According to HSE06, orthorhombic ordered NbSe0.5S0.5 (Pmm2, No. 25) has a theoretical band gap of 0.0 eV. At the r2SCAN level, orthorhombic Al2Ni3Y (Cmmm, No. 65) (at the lattice parameters of YNi3Ga2) shows a dimensionless electron–phonon coupling λel-ph of 0.404 and an electron mean free path at room temperature of 6.599 nm. According to r2SCAN, monoclinic ordered InAl0.5Ga0.5O3 (Cm, No. 8) (remark: doubtful: it includes the strain energy of another functional's geometry) has an E_form of -2.2 eV per atom. At the r2SCAN level, monoclinic Bi3AuNi (P21/m, No. 11) (shear strain of +6.75% between the [010] and [001] directions) (remark: without LO-TO splitting) shows a highest phonon wavenumber at q = 0 (without LO–TO splitting) of 205 cm^-1. According to r2SCAN, tetragonal Zr2HfGeO8 (P-42m, No. 111) has an εs of 20. At the PBEsol level, orthorhombic Lu3LaS4F4 (Imm2, No. 44) shows an εs of 25. At the r2SCAN level, trigonal LuKSe2 (P-3m1, No. 164) (remark: without LO-TO splitting) shows a highest phonon wavenumber at q = 0 (without LO–TO splitting) of 184 cm^-1. At the PET-OMAD-S (machine-learned potential) level, cubic NbRhBa2O6 (Fm-3m, No. 225) shows a V/N of 13 Å3/atom. According to LDA, AsSe2 (C2/m) has a theoretical minimum direct energy gap of 0.767 eV. According to HSE06, K2AgSbO4 (I-4) (-1% biaxial strain in the (001) plane) has a theoretical minimum direct energy gap of 2.545 eV, an energy relative to the unstrained structure of 0.406 meV per atom and an average in-plane stress (tensile positive) of -0.305 GPa. At the TASK level, tetragonal InAgGeO4 (I-4, No. 82) shows an electron effective mass of 0.35 m_0. According to SevenNet-l3i5 (machine-learned potential), rhombohedral ordered Mg0.2Zn0.8Se0.4Te0.6 (R3m, No. 160) has a lowest zone-centre optic mode frequency (negative when imaginary) of 29.30 cm^-1. According to PBEsol, trigonal InLiSb (P-3m1, No. 164) has a Hill-averaged shear modulus GH of 19.66 GPa, a Young's modulus E in the Hill approximation of 49.76 GPa, a second-order elastic constant C11 of 64.34 GPa, a second-order elastic constant C12 of 19.32 GPa, a second-order elastic constant C13 of 22.70 GPa and a second-order elastic constant C33 of 60.19 GPa. According to rMS-RPBEl, trigonal BaSi2 (P-3m1) has a V/N of 26 Å3/atom. In the lab, it shows a volume of 25.20 Å³/atom (diffraction). According to PET-MAD-S 1.6 (machine-learned potential), tetragonal ordered Fe3Al0.5Ga0.5Si2 (I4/mmm, No. 139) (-1.5% [001] uniaxial strain) has a V/N of 11 Å3/atom. At the DD-r²SCANH level, orthorhombic bismuth metasilicate (Cmc21, No. 36) (uniaxial strain ∥ [100]: -3%, transverse dimensions constant) shows a theoretical minimum direct energy gap of 4.658 eV. According to OFR2, rhombohedral RbSbTe2 (R3m, No. 160) has a V/N of 36 Å3/atom. At the HSE06 level, tetragonal ordered Al0.5Ga0.5Te (P4/mmm, No. 123) (remark: doubtful) shows an E_mix (ref. GaTe and AlTe, both Fm-3m) of -16.43 meV per atom. According to SevenNet-l3i5 (machine-learned potential), rhombohedral ordered In0.6Ga0.4As (R3m, No. 160) (-1.5% biaxial strain parallel to (0001)) (remark: without LO-TO splitting) has a highest phonon wavenumber at q = 0 (without LO–TO splitting) of 226 cm^-1. In experiments on unstrained In0.6Ga0.4As (alloy, F-43m), the highest zone-centre phonon is 255 cm⁻¹ (far-infrared reflectivity). At the r2SCAN level, cubic rubidium hexaiodotellurate (at the lattice parameters of Cs2TeI6) (remark: without LO-TO splitting) shows a highest phonon wavenumber at q = 0 (without LO–TO splitting) of 156 cm^-1. According to PET-MAD-S 1.6+D3(BJ) (machine-learned potential), monoclinic hafnium disulfide (C2/m, No. 12) has a V/N of 23 Å3/atom. At the MS-B86bl level, tetragonal ZnPb3Se4 (P4/mmm, No. 123) shows a V/N of 28 Å3/atom. According to optB86b-vdW, Heusler Fe2MnSi (shear strain of +1.2% between the [110] and [001] directions) has a mean density of states in a window of roughly ±0.2 eV centred on EF of 1.020 states/eV per atom, a mean carrier speed at the Fermi energy of 1.297 10⁵ m/s, a spin polarization near the Fermi level of 98.43 % and a maximum atom-resolved spin moment of 2.441 Bohr magnetons. According to SevenNet-0 (machine-learned potential), CsPbO6I (P312) (remark: without LO-TO splitting) has a highest phonon wavenumber at q = 0 (without LO–TO splitting) of 616 cm^-1. According to r2SCAN, triclinic MoTi5 (P-1, No. 2) has a mean density of states in a window of roughly ±0.2 eV centred on EF of 1.125 states/eV per atom. According to AM05, monoclinic AlCsSe3 (Cc, No. 9) has a directional harmonic mean hole mass ⟨1/mh*⟩⁻¹ of 1.531 m_0. At the HSE06 level, orthorhombic AuAg5Ti2 (Cmmm, No. 65) (remark: doubtful) shows a largest normal-mode wavenumber at the simulation cell's Brillouin-zone center of 214.3 cm^-1. According to r2SCAN, hexagonal nickel carbodiimide (P-6m2, No. 187) has a V/N of 10 Å3/atom. As measured, NiCN2 (P63/mmc) has a volume of 9.98 Å³/atom (293 K, diffraction). According to HSE06, monoclinic VNbCaO6 (Cm, No. 8) has a V/N of 13 Å3/atom. At the r2SCAN level, rhombohedral Al7P2As3Sb2 (R3m, No. 160) shows a V/N of 24 Å3/atom. According to SG4, tetragonal SrBa2SiO5 (I4/mcm, No. 140) has an orientationally averaged electronic relative permittivity εr,∞ of 3.765, a direction-averaged n(0) of 1.940 and an optical birefringence (extraordinary minus ordinary) of -0.030. According to r²SCAN+rVV10, trigonal Re3WS6Te2 (P3m1, No. 156) has a mean density of states in a window of roughly ±0.4 eV centred on EF of 0.493 states/eV per atom, a spin polarization near the Fermi level of 19.69 % and a maximum atom-resolved spin moment of 0.475 Bohr magnetons.